Q: What does r²SCAN give for a Cd_Al center in YAlGeO5 (space group Pbam, orthorhombic) (1 out of 4)?
A: The calculated maximum bandgap in the neighbourhood of the Fermi energy is 3.141 eV and the calculated ε(lowest unoccupied) − ε(highest occupied) is 0.000 eV.

Q: What does HSE06 give for the (010) facet of In5NP3As (space group Cm, monoclinic) (4.0 Å thick layer)?
A: The calculated VBM–CBM gap is 2.49 eV.

Task: estimate the HSE06+D3(BJ) result for a 2D sheet of Pd2GeO6 (space group C2/m, monoclinic) (1 layer thick).
Answer: calculated VBM–CBM gap 3.32 eV

Task: estimate the r2SCAN+SOC result for YHf2N3 (space group C2/m, monoclinic).
Answer: N(E) within ~0.4 eV of EF 0.241 states/eV per atom

Task: estimate the HSE06 result for a neutral V_Mo center in NbW3Mo2 (space group P4/mmm, tetragonal) (periodic cell with 24 atoms).
Answer: N(E) within ~0.4 eV of EF 0.453 states/eV per atom

Task: estimate the TASK result for HgZn2SSe2 (space group I-4m2, tetragonal).
Answer: conduction-band effective mass 0.14 m0

Q: What does HSE06 give for a neutral V_N center (next to 1 Ge, 2 Y and 1 Zn) in YZnGeN3 (space group Cc, monoclinic) (periodic cell with 36 atoms)?
A: The calculated maximum bandgap in the neighbourhood of the Fermi energy is 1.435 eV, the calculated ε(lowest unoccupied) − ε(highest occupied) is 0.871 eV, the net spin magnetisation per cell is 1 Bohr magnetons and the maximum local spin moment is 0.064 Bohr magnetons.

Q: What does HSE06 give for Ag substituting for Cu in Rh3Cu (space group I4/mmm) (1 in 8)?
A: The N(E) within ~0.4 eV of EF is 0.749 states/eV per atom.

Q: What does rev-vdW-DF2 give for the (10-10) facet of β-niobium hemicarbide (10.9 Å thick layer)?
A: The N(E) within ~0.2 eV of EF is 0.588 states/eV per atom.

Q: What does r²SCAN give for a neutral Cu_i center in ordered Ca2NCl0.5I0.5 (space group R-3m, rhombohedral) (periodic cell with 32 atoms)?
A: The maximum host-atom displacement Δr_max is 0.228 Å.

Q: What does HSE06 give for MgZn5SSe5 (space group Pm, monoclinic)?
A: The lattice constant a is 6.978 Å, the unit-cell edge length b is 4.019 Å, the unit-cell edge length c is 9.859 Å, the ρ_calc is 4.673 g/cm3, the average nearest-neighbor distance is 2.439 Å and the β angle of the conventional unit cell is 90.04 degrees.

Q: What does LDA give for SrCaMgP2 (space group Cmc21) (remark: doubtful: it includes the strain energy of another functional's geometry)?
A: The E_form is -1.13 eV/atom.

Task: estimate the rVV10 result for Zr3VTe8 (space group R-3m).
Answer: magnetic moment per atom 0.13 Bohr magnetons per atom

Task: estimate the PBEsol result for CuTaVO6 (space group P1, triclinic) (remark: not the ground state; doubtful: the gap is so narrow that the bands may be crossed or inverted).
Answer: calculated VBM–CBM gap 0.02 eV

Task: estimate the PBEsol result for Zr4GaSb (space group P4/mcc).
Answer: N(E) within ~0.4 eV of EF 0.680 states/eV per atom

Q: What does PET-MAD-S 1.6 (machine-learned potential) give for Sr2SH2 (space group P-3m1, trigonal)?
A: The bulk elastic modulus is 45 GPa.

Task: estimate the HSE03 result for CrPt3 (space group I4/mmm, tetragonal).
Answer: N(E) within ~0.4 eV of EF 0.811 states/eV per atom and maximum local spin moment 3.421 Bohr magnetons
Measurements on CrPt3 (Pm-3m) find an ordered moment of 2.88 μB (for Cr, polarized neutron diffraction).

Q: What does SCAN give for the (110) surface of zircon-type ScAsO4 (space group I41/amd) (4.8 Å film)?
A: The ionization energy is 8.24 eV.

Q: What does r2SCAN+SOC give for the (010) facet of Na6CdGe2 (space group C2/m, monoclinic) (7.8 Å thick layer)?
A: The work function φ is 3.08 eV.

Q: What does HSE03 give for a neutral V_Pt center (5-fold site) in Sr3Pt4Ga7 (space group P-1, triclinic) (periodic cell with 28 atoms)?
A: The N(E) within ~0.4 eV of EF is 0.376 states/eV per atom.

Task: estimate the mBEEF result for a 2D sheet of ordered Hf0.5Ti0.5S2.
Answer: electron affinity (EA) 5.85 eV

Task: estimate the r²SCAN result for P substituting for C in Zr3AlC2 MAX phase (space group P63/mmc) (1 in 12).
Answer: N(E) within ~0.4 eV of EF 0.276 states/eV per atom

Task: estimate the HSE06 result for WCu4Al3 (space group P4/mmm).
Answer: calculated VBM–CBM gap 0.00 eV

Task: estimate the r²SCAN result for V6Ir3Rh (space group Amm2, orthorhombic).
Answer: volume per atom 13.6 A^3/atom